First-principles data

## KSr2Nb3O10 (Cmcm)
DFT-HSE06 results
computed band gap E_g: 2.9 eV

## ScZrS2 (P63/mmc)
DFT-r2SCAN results
computed band gap E_g: 0.0 eV

## ZnBe4Se5 (R3m)
DFT-r2SCAN results
computed band gap E_g: 2.9 eV

## Zr3SnH (Pm-3m)
DFT-PBE results
computed band gap E_g: 0.0 eV

## LiTlO2 (I41/amd)
DFT-HSE06 results
computed band gap E_g: 1.2 eV

## barium tin tetrafluoride (P4/nmm)
DFT-HSE06 results
computed band gap E_g: 4.4 eV

## NaZnP (P4/nmm)
DFT-HSE06 results
computed band gap E_g: 1.8 eV

## octalithium stannate (R-3)
DFT-HSE06 results
computed band gap E_g: 5.9 eV

## Sr2(CO3)(SeO3) (P21/m)
DFT-r2SCAN results
computed band gap E_g: 5.0 eV

## LiCd2BrCl4 (R3m)
HSE06+D3 results
computed band gap E_g: 4.4 eV

## Cs2(NH2)F (Cm)
DFT-HSE06 results
computed band gap E_g: 4.0 eV

## Cs6W2MoO12 (C2/c)
DFT-r2SCAN results
computed band gap E_g: 4.9 eV

## Sr4SbAsO (I4mm)
r²SCAN+rVV10 results
computed band gap E_g: 1.5 eV

## Be2Ga2O5 (C2221)
DD-r²SCANH with spin-orbit coupling results
computed band gap E_g: 7.0 eV

## TlAlS2 (I4/mcm)
DFT-HSE06 results
computed band gap E_g: 1.2 eV

## Tl3BiTe3 (R3c)
r²SCAN+rVV10 results
computed band gap E_g: 0.9 eV

## BiAlCl6 (P-31c)
DFT-HSE06 results
computed band gap E_g: 4.6 eV

## CsAsS2O8 (P1)
r²SCAN+rVV10 results
computed band gap E_g: 5.0 eV

## PdGaAl (F-43m)
DFT-r2SCAN results
computed band gap E_g: 0.0 eV

## CsAu3S2 (P-3m1)
DFT-HSE06 results
computed band gap E_g: 2.9 eV

## ThMgAsN (P4/nmm)
DFT-HSE06 results
computed band gap E_g: 1.6 eV

## BrCl (Cmcm)
HSE06+D3 results
computed band gap E_g: 3.1 eV

## AcNbO4 (I41/a)
DFT-HSE06 results
computed band gap E_g: 6.0 eV

## Cs2TeS3 (P21/c)
r²SCAN+rVV10 results
computed band gap E_g: 2.6 eV

## Ba2ScHO3 (P4/nmm)
DD-r²SCANH with spin-orbit coupling results
computed band gap E_g: 5.9 eV

## wurtzstannite copper cadmium germanium sulfide
DFT-HSE06 results
computed band gap E_g: 1.7 eV
measured: band gap 2.05 eV (orthorhombic)

## lutetium(III) fluoride (Pm-3m)
DFT-r2SCAN results
computed band gap E_g: 6.7 eV

## K3PdCl5 (Pnma)
DFT-HSE06 results
computed band gap E_g: 3.3 eV

## Pr2O2Te (I4/mmm)
DFT-HSE06 results
remark: 4f levels left out
computed band gap E_g: 2.4 eV
measured: optical gap 2.6 eV (roughly, at an unstated temperature, from a diffuse-reflectance Tauc plot, on a powder)

## Co2Rh2CuB2 (Cmmm)
DFT-r2SCAN results
computed band gap E_g: 0.0 eV

## WMo2Se2S4 (P3m1)
DFT-HSE06 results
computed band gap E_g: 1.0 eV

## Li2LuSbS4 (C2)
DFT-HSE06 results
computed band gap E_g: 1.2 eV